{"compound": "monoclinic HfO2(11-1)", "space_group": "No. 14", "method": "DFT (r2SCAN)", "adsorption energy of N2 by the try's functional [eV]": -0.27, "adsorption energy of NH3 by the try's functional [eV]": -1.20, "adsorption energy of N2 less that of NH3 by the try's functional [eV]": 0.93}
{"compound": "β-NiZn", "space_group": "No. 221", "method": "r2SCAN+rVV10", "volume [Å³ per atom]": 11.4, "observed": "volume 12.30 Å³/atom (diffraction)"}
{"compound": "Sr3Nb2O7", "space_group": "No. 139", "method": "hybrid DFT (HSE06)", "volume [Å³ per atom]": 13.8}
{"compound": "HgWO4", "space_group": "C2/c", "method": "hybrid DFT (HSE06)", "computed least direct gap [eV]": 4.08}
{"compound": "Ba2In2O5", "space_group": "No. 46", "method": "DD-r2SCANH with spin-orbit coupling", "excess of the least direct gap over the band gap by DD-r2SCANH [eV]": 0.00}
{"compound": "Hg2GeTe4", "space_group": "No. 82", "method": "r2SCAN+rVV10", "formation energy [eV per atom]": -0.13}
{"compound": "K3DyAs2S8", "space_group": "No. 15", "method": "hybrid DFT (HSE06)", "remark": "4f levels left out", "computed least direct gap [eV]": 2.88, "computed band gap with spin-orbit coupling [eV]": 2.77}
{"compound": "Ba3IrO5", "space_group": "No. 71", "method": "DFT (r2SCAN)", "density [g/cm³]": 7.57, "energy above competing phases [meV/atom]": 21, "cohesive energy [eV/atom]": 5.32, "states at Fermi level [per eV per atom]": 0.24}
{"compound": "SrThV2O8", "space_group": "No. 119", "method": "hybrid DFT (HSE06)", "computed least direct gap [eV]": 4.57, "computed band gap with spin-orbit coupling [eV]": 4.58}
{"compound": "L12 MnPt3(221)", "method": "DFT (r2SCAN)", "surface energy [J/m²]": 1.99}
{"compound": "BiTiNbO6(1-10)", "space_group": "No. 1", "method": "DFT (r2SCAN)", "surface energy [J/m²]": 0.81}
{"compound": "olivine MgNiSiO4", "method": "r2SCAN+U", "density [g/cm³]": 4.04, "energy above competing phases [meV/atom]": -13}
{"compound": "NaSb4Te7", "space_group": "P-3m1", "method": "r2SCAN+rVV10", "shear modulus [GPa]": 16, "Young's modulus [GPa]": 40}
{"compound": "CdGa2Se2", "space_group": "No. 166", "method": "G₀W₀@r2SCAN", "computed band gap by G0W0 [eV]": 1.00}
{"compound": "La2Ni(010)", "space_group": "No. 62", "system": "spin-paired calculation", "method": "DFT (r2SCAN)", "surface energy [J/m²]": 0.74}
{"compound": "Zr15N16", "space_group": "No. 2", "method": "DFT (PBEsol)", "computed band gap [eV]": 0.00}
{"compound": "PrMn2GeSi", "space_group": "I4mm", "method": "DFT (r2SCAN)", "energy of the cheapest swap of two unlike atoms [eV]": -0.04}
{"compound": "YTe2", "space_group": "P4/nmm", "method": "r2SCAN+rVV10", "volume [Å³ per atom]": 28.9}
{"compound": "Sr3CaGa8(SeO3)16", "space_group": "No. 1", "method": "hybrid DFT (HSE06)", "computed band gap [eV]": 5.81}
{"compound": "Ba3Ti2O6", "space_group": "No. 139", "method": "DFT (PBEsol)", "formation energy [eV per atom]": -2.94}
{"compound": "Ti3Ir3Al2(10-11)", "space_group": "No. 160", "method": "DFT (r2SCAN)", "surface energy [J/m²]": 2.25}
{"compound": "Sr5Ge3(102)", "space_group": "No. 140", "method": "r2SCAN+rVV10", "work function [eV]": 2.79}
{"compound": "Hf5MnRu4", "space_group": "No. 123", "method": "DFT (r2SCAN)", "energy of the cheapest swap of two unlike atoms [eV]": -0.14}
{"compound": "La2Pd4Al3", "space_group": "Cmce", "system": "face: (0 1 0)", "method": "DFT (r2SCAN)", "surface energy of the lowest termination of (010) [J/m²]": 0.90, "work function of the lowest termination of (010) [eV]": 2.24}